{"compound": "MgLa3Al", "space_group": "Cmcm", "method": "GGA-PBEsol", "volume per atom [A^3/atom]": 29}
{"compound": "Sr2Cu2CoO2S2", "space_group": "I4/mmm", "method": "r2SCAN meta-GGA", "volume per atom [A^3/atom]": 16, "measured": "volume = 15.68 Å³/atom (diffraction)"}
{"compound": "BaAgAuF12", "space_group": "Pmm2", "method": "PET-MAD-S 1.6+D3(BJ) (machine-learned potential)", "volume per atom [A^3/atom]": 17}
{"compound": "Ti6Ni3AgAl2", "space_group": "I4mm", "method": "GGA-PBEsol", "volume per atom [A^3/atom]": 14}
{"compound": "TaGeTe4", "space_group": "Cmc21", "method": "r2SCAN+D3(BJ)", "volume per atom [A^3/atom]": 28}
{"compound": "AgGaP2Se6", "space_group": "P-31c", "method": "PET-OMat-S+D3(BJ) (machine-learned potential)", "volume per atom [A^3/atom]": 23, "measured": "volume = 23.44 Å³/atom (diffraction)"}
{"compound": "KAgC2", "space_group": "P42/mmc", "method": "GGA-PBEsol", "volume per atom [A^3/atom]": 24}
{"compound": "Nb3Al2C", "space_group": "P4132", "method": "GGA-PBEsol", "volume per atom [A^3/atom]": 15}
{"compound": "Ca2Mn2CuNiAs4", "space_group": "I212121", "method": "r2SCAN meta-GGA", "volume per atom [A^3/atom]": 18}
{"compound": "TiCu5", "space_group": "F-43m", "method": "r2SCAN+rVV10", "volume per atom [A^3/atom]": 12}
{"compound": "BaEuH2Cl2", "space_group": "Imma", "method": "PET-OMat-S (machine-learned potential)", "volume per atom [A^3/atom]": 22}
{"compound": "Ge2Sn2Se3Te", "space_group": "Amm2", "method": "rVV10", "volume per atom [A^3/atom]": 28}